Computed values

ordered GeS<sub>0.5</sub>Se<sub>0.5</sub> [#11], two-dimensional crystal, 4L by DFT (PBEsol) => ionization energy 4.87 eV; vs measured: GeS0.5Se0.5 (alloy, Pnma): ionisation energy 5.6 eV (XPS)